Calculated properties

Experimentally, Co2FeGa (Fm-3m) has a formation enthalpy of -103.2 kJ/mol, or -0.2674 eV/atom (powder, 298 K, high-temperature direct synthesis calorimetry). Calculations on Co2FeGa in Fm-3m with PBE0 yield a formation energy from the elements of -0.3 eV/atom.
As measured, Bi2Ga4O9 (Pbam) has a bulk modulus of 102 GPa (synchrotron powder XRD in diamond anvil cell). Calculations on Bi2Ga4O9 in Pbam with BLYP yield a K0 of 81 GPa.
As measured, ZrNi5 (F-43m) has a formation enthalpy of -210 kJ/mol. Calculations on C15b ZrNi5 with HSE06+D3 yield a formation energy from the elements of -0.3 eV/atom.
Calculations on Ca4LaO(BO3)3 in Cm with DFT (LDA) yield a calculated Eg^dir of 4.37 eV.
Experimentally, YAl2 (Fd-3m) has a formation enthalpy of -160.4 kJ/mol, or -0.5542 eV/atom (Calvet calorimetry). Calculations on C15 YAl2 with MS2 yield a formation energy from the elements of -0.6 eV/atom.
As measured, Na5Al3F14 (P4/mnc) has a = 7.02, c = 10.38 Å (K7_5). With DFT-r2SCAN, we obtain for Na5Al3F14 in P4/mnc an a-axis lattice constant of 6.952 Å and a lattice parameter c of 10.375 Å.
In the lab, Co3S4 (Fd-3m) shows a volume of 14.91 Å³/atom (diffraction). Calculations on Co3S4 in Fd-3m with optB86b-vdW yield a cell volume per atom of 14 A^3/atom.
With RPBE, we obtain for RbTi2(PO4)3 in R-3c a G_iso of 54.6 GPa, a polycrystalline Young's modulus E of 140 GPa, a polycrystalline Poisson's ratio ν of 0.280, an elastic stiffness constant C11 of 155 GPa, an elastic stiffness constant C12 of 59.8 GPa and an elastic stiffness constant C13 of 85.2 GPa.
Experiment gives AgBr (Fm-3m) a volume of 24.04 Å³/atom (diffraction). Calculations on B1 AgBr with r²SCAN, at 300 K with vibrations yield a cell volume per atom of 25 A^3/atom.
In the lab, HfB2 (P6/mmm) shows a volume of 9.90 Å³/atom (diffraction). With rVV10, we obtain for AlB2-type HfB2 in P6/mmm a cell volume per atom of 10 A^3/atom.
Calculations on double perovskite Ba2ZnWO6 with r²SCAN+rVV10 yield a formation energy from the elements of -2.8 eV/atom.
With SCAN, we obtain for omeiite (OsAs2) in Pnnm a formation energy from the elements of -0.3 eV/atom.
With vdW-DF2, we obtain for Ag2WO4 in Pnn2 a cell volume per atom of 15 A^3/atom.
In the lab, AlAs (F-43m) shows a static permittivity of 10.06 (300 K). Calculations on zinc-blende AlAs in F-43m with DFT-HSE06 yield an ε(0) of 10.
Calculations on spinel ZnCo2O4 with r²SCAN+rVV10 (remark: the highest of several) yield a longitudinal optical phonon frequency at the Γ point of 708 cm⁻¹.
With PBE0, we obtain for Heusler Rh2MnGe in Fm-3m a formation energy from the elements of -0.8 eV/atom.
With PBEsol, Reuss's bound at 300 K, on the crystal relaxed again in that, we obtain for MgIn2S4 in Imma a K0 of 70 GPa.
Experimentally, NiS (R3m) has a = 9.59, c = 3.14 Å (millerite type, low-temperature phase). With DFT-r2SCAN, we obtain for β-NiS an a-axis lattice constant of 9.562 Å and a lattice parameter c of 3.153 Å.
In the lab, Nb3Pb (Pm-3n) shows a volume of 18.96 Å³/atom (diffraction). With optB88-vdW, we obtain for A15 Nb3Pb a cell volume per atom of 19 A^3/atom.
In experiments on CaSiN2 (Pbca), the volume is 12.11 Å³/atom (150 K, diffraction). With DFT-PBEsol, we obtain for CaSiN2 in Pbca a cell volume per atom of 12 A^3/atom.
With MS2, we obtain for full-Heusler Pd2TiSn a cell volume per atom of 16 A^3/atom.
Measurements on GdRh2 (Fd-3m) find a = 7.525 Å (MgCu2 type). With PBE+D3, we obtain for GdRh2 in Fd-3m an a-axis lattice constant of 7.482 Å.
As measured, Sn (Fd-3m) has a volume of 34.19 Å³/atom (diffraction). With DFT-PBEsol, we obtain for α-Sn in Fd-3m a cell volume per atom of 35 A^3/atom.
Experimentally, Hf (P63/mmc) has a volume of 22.38 Å³/atom (diffraction). With LAK, we obtain for α-Hf a cell volume per atom of 23 A^3/atom.